When Sn2Ge3SiN8 (space group Pm) (+1% biaxial strain in the (001) plane) is calculated with PBE0@PBE, the computed band gap is 3.1 eV.
We ran DFT (PBE) on ordered NbAs₀.₅P₀.₅ (space group Cm, monoclinic) and found that its volume is 17 Å³ per atom.
We ran DFT-LDA on MgZnO2 (space group P3m1) (+1% biaxial strain in the (0001) plane) (remark: doubtful) and found that its hole mass (harmonic mean over directions) is 0.736 m_e.
When Sn₂ZnO₃ (space group P4mm, tetragonal) is calculated with DFT-LDA (remark: doubtful: it includes the strain energy of another functional's geometry), the energy of formation is -1.4 eV per atom.
When LiCu2H6 (space group P321) is calculated with PET-OMat-S (machine-learned potential), the elastic constant C44 is 24.17 GPa, the Poisson's ratio (Hill average) is 0.259, the longitudinal speed of sound in a polycrystal is 5.375 km/s, the transverse speed of sound in a polycrystal is 3.067 km/s and the elastic Debye temperature is 528.2 K.
When ordered GaSb₀.₈As₀.₂ (space group R3m, rhombohedral) is calculated with revTPSS, the computed band gap is 0.0 eV. In the lab, GaSb0.8As0.2 (alloy, F-43m) shows a band gap of 0.68 eV (polycrystal, 300 K, optical).
When Co₃Ag₃Sn₂ (space group P4mm, tetragonal) (at p = 10 GPa) is calculated with DFT (PBE), the volume is 15 Å³ per atom.
When zincblende iron mononitride (-1.2% (001) biaxial strain) is calculated with DFT (PBEsol), the density of states within about 0.2 eV of the Fermi level is 0.648 states/eV per atom, the mean Fermi velocity is 3.659 10⁵ m/s, the energy relative to the unstrained cell is 1.672 meV/atom and the mean in-plane stress, positive in tension is -2.516 GPa.
We ran DFT (PBEsol) on a sheet of InSbTe₃ (εxx = +2%, other strain components zero, x ∥ shortest lattice vector) (remark: doubtful) and found that its electron affinity is 4.5 eV.
We ran DFT (r2SCAN) on L12 Ni₃Fe and found that its net moment is 1.3 μB per atom. Measurements on it find a saturation moment per atom of 1.2 μB (Cu3Au type, ordered, approximate).
When Ti3C2Si (space group P63/mmc) (+0.5% uniaxial strain along [1-100]) is calculated with PET-OMat-S (machine-learned potential), the volume is 12 Å³ per atom. As measured, unstrained Ti3C2Si (P63/mmc) has a volume of 11.96 Å³/atom (diffraction).
When ordered Sn₀.₅Ge₀.₅ (space group I-4m2, tetragonal) is calculated with PBEsol+SOC, the density of states within about 0.2 eV of the Fermi level is 0.108 states/eV per atom.
We ran DFT-LDA on ordered W₀.₅Mo₀.₅SSe (space group Pm, monoclinic) ((001) in-plane biaxial strain of -4.5%, no out-of-plane cell relaxation) and found that its computed band gap is 0.7 eV. Experimentally, W0.5Mo0.5SSe (alloy, P63/mmc) has an optical gap of 1.74 eV (nanostructure, UV-Vis absorbance).
We ran PET-OMat-S (machine-learned potential) on stannite copper manganese tin sulfide (space group I-42m, tetragonal) and found that its volume is 21 Å³ per atom.
When a sheet of ordered W₀.₅Mo₀.₅S₂ (under an in-plane biaxial strain of -1.5%) is calculated with Stillinger-Weber (force field), the energy relative to the unstrained cell is 5.960 meV/atom and the mean in-plane stress, positive in tension is -2.348 N/m.
We ran SevenNet-l3i5 (machine-learned potential) on TiNbMo₂ (space group P2/m, monoclinic) and found that its lowest optical phonon at the zone centre (negative if imaginary) is 104.7 cm⁻¹.
We ran PET-OMat-S (machine-learned potential) on SnSi₆C₇ (space group I-4m2, tetragonal) (+2% (001) biaxial strain) and found that its energy relative to the unstrained cell is 10.20 meV/atom and its mean in-plane stress, positive in tension is 7.082 GPa.
We ran DFT (PBEsol) on InLi₃H₈N₄ (space group I-4, tetragonal) and found that its volume is 10 Å³ per atom.
When Au (space group I4/mmm) is calculated with revPBE (remark: doubtful: it relaxed to a cell whose proportions differ from the given one's by over 8%), the elastic constant C44 is 54.46 GPa.
When A15 V₃Sn (+1.5% (001) biaxial strain) is calculated with DFT (r2SCAN), the computed band gap is 0.0 eV. In the lab, unstrained V3Sn (Pm-3n) shows a band gap of 0 eV (a metal, no gap).
We ran DFT (PBEsol) on La₃NbO₇ (space group Cmcm, orthorhombic) ((001) in-plane biaxial strain of -3.6%, no out-of-plane cell relaxation) and found that its energy relative to the unstrained cell is 41.49 meV/atom and its mean in-plane stress, positive in tension is -13.62 GPa.
We ran DFT (PBE) on Ni₂PCl (space group P-4m2, tetragonal) (+3% (001) biaxial strain) (remark: without LO-TO splitting) and found that its top optical phonon is 462 cm⁻¹.
When VWC (space group Pmn21) (+0.8% uniaxial strain along [100]) is calculated with DFT (PBEsol), the volume is 12 Å³ per atom.
We ran MACE-MPA-0 (machine-learned potential) on KLaNb₂O₆ (space group P4/mmm, tetragonal) (+1% (100) biaxial strain) and found that its energy relative to the unstrained cell is 2.900 meV/atom and its mean in-plane stress, positive in tension is 3.372 GPa.
We ran DFT (PBEsol) on TaTi₂C₂Si (space group P3m1, trigonal) (+1.5% shear deformation between [1-100] and [11-20]) (remark: doubtful: the average over energy may be far from the value at the Fermi level itself, and can even change the other way) and found that its density of states within about 0.4 eV of the Fermi level is 0.327 states/eV per atom.
When Sr₂TiNbO₆ (space group P4/mmm, tetragonal) (-1.6% (110) biaxial strain) is calculated with PET-OMat-S (machine-learned potential), the energy relative to the unstrained cell is 7.618 meV/atom and the mean in-plane stress, positive in tension is -6.120 GPa.
We ran SevenNet-0 (machine-learned potential) on a sheet of ReSSe (on the lattice of WSSe) and found that its lowest optical phonon at the zone centre (negative if imaginary) is 162.1 cm⁻¹.
When ordered Hf₀.₅Zr₀.₅N (space group P4/mmm, tetragonal) is calculated with rSCAN (remark: doubtful: it includes the strain energy of another functional's geometry), the energy of formation is -2.0 eV per atom.
We ran HSEsol on a sheet of PtSe2 and found that its computed band gap is 1.9 eV.
We ran hybrid DFT (HSE06) on ordered Sn₀.₂₅Si₀.₇₅O₂ (space group P3m1, trigonal) and found that its computed band gap is 5.1 eV.
We ran DFT (PBEsol) on Mo₂Re (space group Fmmm, orthorhombic) (+2% (001) biaxial strain) and found that its volume is 15 Å³ per atom.
We ran MACE-MPA-0 (machine-learned potential) on zinc-blende AlP (space group F-43m) and found that its volume is 21 Å³ per atom.